| Compound | Space group | Theory | Mean atomic volume [Å3/atom] | measured |
|---|---|---|---|---|
| Sc2GaAl3N6 | Cm | PBE | 9.8 | - |
| Th2Zn | I4/mcm | PET-OMat-S (machine-learned potential) | 27.2 | volume = 27.33 Å³/atom (diffraction) |
| AlB2P2N | P3m1 | PBE | 11.3 | - |
| Ga3PAs2 | P3m1 | PBE | 23.1 | - |